Simulation summary

## monoclinic ZrO₂
vdW-DF3-opt2 results
calculated band gap: 3.60 eV
experiment: band gap 5.5 eV

## CdI2-type TiCl₂
rev-vdW-DF2 results
calculated band gap: 0.00 eV

## monoclinic TeCl₄ (C2/c, no. 15)
BLYP results
remark: it relaxed far from the starting structure
calculated band gap: 3.24 eV

## orthorhombic NaGe₃P₃ (Pmc2₁, no. 26)
PBE0 results
calculated band gap: 2.50 eV
experiment: optical gap 2.06 eV (at an unstated temperature, by diffuse reflectance)

## SmBiW2O9 (Pnma), on the r2SCAN structure
PBEsol with its own U and V results
remark: 4f levels left out
calculated band gap: 3.25 eV

## orthorhombic Ba₃Er₂P₄S₁₆ (Pbcn, no. 60), on the r2SCAN structure
DD-RSH-CAM results
remark: 4f levels left out
calculated band gap: 4.14 eV

## cubic Cs₂AgBiBr₆, on the r2SCAN+rVV10 structure
DD-r2SCANH with spin-orbit coupling results
calculated band gap: 2.42 eV
experiment: band gap 1.9 eV (double perovskite)

## monoclinic Ti₃O₅(OH)₂ (C2/m, no. 12)
HSE06+D3 results
calculated band gap: 4.90 eV
experiment: Ti3O5(OH)2 (layered trititanate, C2/m): band gap 3.65 eV (nanostructure, UV-vis diffuse reflectance)

## rock-salt CsF, on the r2SCAN structure
PBEsol with ACBN0's U's results
calculated band gap: 7.47 eV
experiment: band gap 9.9 eV

## trigonal MnBr₂ (manganese bromide) (P-3m1, no. 164)
vdW-DF2 results
calculated band gap: 1.90 eV
experiment: MnBr2 (P-3m1): band gap 4.4 eV (film, 1 layer, 1.7 K, scanning tunnelling spectroscopy)

## triclinic Ce₆Si₄S₁₇ (P-1, no. 2), on the r2SCAN structure
r2SCAN+U, with Ce³⁺ and U = 5 eV results
calculated band gap: 2.89 eV
experiment: band gap 2.56 eV (triclinic)

## triclinic Ti₄O₇ (titanium oxide) (P-1, no. 2), on the r2SCAN+U structure
HISS results
calculated band gap: 2.11 eV
experiment: Ti4O7 (phase not stated): optical gap 0.25 eV (low-temperature phase, approximate, optical absorption onset)

## EuWO4 (I41/a)
RPBE results
calculated band gap: 0.30 eV

## α-SbO₂
HSE06+D3 results
calculated band gap: 3.47 eV
experiment: band gap 3.26 eV (powder, UV-vis absorption at room temperature)

## half-Heusler NbFeSb
DFT-PBE results
calculated band gap: 0.53 eV
experiment: band gap 0.51 eV (at an unstated temperature, from high-temperature transport measurements)

## hexagonal Fe₂BP₃O₁₂ (P6₃/m, no. 176), on the r2SCAN+U structure
HISS results
calculated band gap: 5.13 eV

## pyrite-type PtSb₂
r2SCAN, corrected for spin-orbit coupling results
calculated band gap: 0.00 eV
experiment: band gap 0.11 eV (pyrite, little temperature dependence up to room temperature)

## alpha-Fe₂O₃ (R-3c, no. 167)
r2SCAN0 results
calculated band gap: 4.90 eV
experiment: band gap 2.2 eV (hematite, direct)

## tetragonal Mn₃O₄ (manganese oxide) (I4₁/amd, no. 141)
MS2 results
calculated band gap: 1.38 eV

## spinel ZnCr₂Se₄
optB86b-vdW results
calculated band gap: 0.00 eV
experiment: optical gap 1.28 eV (spinel, absorption edge)

## RuO2 (Pa-3)
r2SCAN0 results
calculated band gap: 2.25 eV
experiment: RuO2 (P42/mnm): band gap 0 eV (a metal, no gap)

## triclinic WOF₄ (P-1, no. 2)
PBE0 results
remark: it relaxed far from the starting structure
calculated band gap: 7.36 eV

## pyrochlore Y2Ti2O7 (Fd-3m)
vdW-DF-cx results
calculated band gap: 2.87 eV

## GdPdBi (F-43m)
hybrid DFT (HSE06) results
calculated band gap: 0.34 eV
experiment: band gap 0.08 eV (polycrystal, Arrhenius slope of high-temperature resistivity)